Calculated properties

r2SCAN linear response, mean field run on CuFeS2 in P41212 finished: mean-field Néel temperature T_N from linear-response theory = 1216 K
r2SCAN linear response, mean field run on KTiCl3 in C2/c finished: mean-field Néel temperature T_N from linear-response theory = 542 K
r2SCAN linear response, mean field run on BaCrS₂ in P4/nmm finished: mean-field Néel temperature T_N from linear-response theory = 637 K
r2SCAN linear response run on bismuth chromite (BiCrO₃) in Pnma, transition: Néel finished: mean-field Néel temperature T_N from linear-response theory = 164 K, Curie-Weiss temperature from linear response = -169 K, magnon bandwidth from linear-response theory = 31 meV, spin-wave velocity vsw from linear-response theory = 11.0 km s⁻¹ [lab value: BiCrO3 (C2/c): Curie-Weiss temperature -351 K (fitted between 250 and 400 K, from the magnetic susceptibility, on a polycrystal)]
r2SCAN linear response, mean field run on Ac₂NiO₄ in Immm finished: mean-field Néel temperature T_N from linear-response theory = 412 K
r2SCAN linear response, mean field run on LiOsBrF5 in P4/n, transition: Néel finished: mean-field Néel temperature T_N from linear-response theory = 77 K
r2SCAN linear response, mean field run on CsIr(PO₄)₂ in C2/m finished: mean-field Néel temperature T_N from linear-response theory = 174 K
r2SCAN linear response, mean field run on AgPbBiFe₂S₆ in Imm2 finished: mean-field Néel temperature T_N from linear-response theory = 1194 K
r2SCAN linear response, mean field run on Sr2FeO3F in P4/mmm finished: mean-field Néel temperature T_N from linear-response theory = 1273 K
r2SCAN linear response, mean field run on RbFeZnAs₂ in I-4m2 finished: mean-field Néel temperature T_N from linear-response theory = 1256 K
r2SCAN linear response, mean field run on RbCoF4 in P21/c, transition: Néel finished: mean-field Néel temperature T_N from linear-response theory = 377 K
r2SCAN linear response run on manganese silicon nitride (MnSiN₂) in Pna2₁, transition: Néel finished: mean-field Néel temperature T_N from linear-response theory = 892 K, Curie-Weiss temperature from linear response = -1094 K, magnon bandwidth from linear-response theory = 99 meV, spin-wave velocity vsw from linear-response theory = 32.6 km s⁻¹
r2SCAN linear response run on V2(PO4)N in Fdd2, transition: Néel finished: mean-field Néel temperature T_N from linear-response theory = 1052 K, Curie-Weiss temperature from linear response = 442 K, magnon bandwidth from linear-response theory = 502 meV, spin-wave velocity vsw from linear-response theory = 35.3 km s⁻¹
r2SCAN linear response, mean field run on RbFe₂Te₃ in Cmcm finished: mean-field Néel temperature T_N from linear-response theory = 1566 K
r2SCAN linear response, mean field run on A-site-ordered perovskite TbCu₃Fe₄O₁₂ finished: mean-field Néel temperature T_N from linear-response theory = 836 K
r2SCAN linear response, mean field run on RbLuMnSe₃ in Cmcm finished: mean-field Néel temperature T_N from linear-response theory = 265 K
r2SCAN linear response, mean field run on CsCoFeSe₃ in Ama2 finished: mean-field Néel temperature T_N from linear-response theory = 1457 K
r2SCAN linear response, mean field run on Ba₂CrOsO₆ in P-6m2 finished: mean-field Néel temperature T_N from linear-response theory = 1020 K
r2SCAN linear response, mean field run on CaFe2S4 in P21/c, transition: Néel finished: mean-field Néel temperature T_N from linear-response theory = 1705 K
r2SCAN linear response, mean field run on cubic nickelous oxide finished: mean-field Néel temperature T_N from linear-response theory = 587 K
r2SCAN linear response, mean field run on beta-titanous chloride, transition: Néel finished: mean-field Néel temperature T_N from linear-response theory = 749 K
r2SCAN linear response run on iron orthotantalate (FeTaO₄) in I4₁md, transition: Néel finished: mean-field Néel temperature T_N from linear-response theory = 462 K, Curie-Weiss temperature from linear response = -609 K, magnon bandwidth from linear-response theory = 51 meV [lab value: FeTaO4 (P42/mnm): Curie-Weiss temperature -456 K]
r2SCAN linear response, mean field run on potassium monoferrite (KFeO₂) in Pna2₁, transition: Néel finished: mean-field Néel temperature T_N from linear-response theory = 1549 K
r2SCAN linear response, mean field run on LaMnSiN₃ in Cm, transition: Néel finished: mean-field Néel temperature T_N from linear-response theory = 1119 K